DFT results

As measured, V (Im-3m) has a bulk modulus of 162 GPa. According to PBEsol, cubic V (vanadium metal) [Im-3m, #229] (remark: doubtful) has a bulk modulus B_0 of 199 GPa.
According to PBE+D3, double perovskite Cs2AgSbBr6 [Fm-3m] has a bulk modulus B_0 of 26 GPa.
According to SevenNet-l3i5 (machine-learned potential), Nb7WCN5 [Amm2] has a bulk modulus B_0 of 274 GPa.
According to PET-OMat-S (machine-learned potential), rhombohedral GdLaH6 [R-3m, #166] has a bulk modulus B_0 of 76 GPa.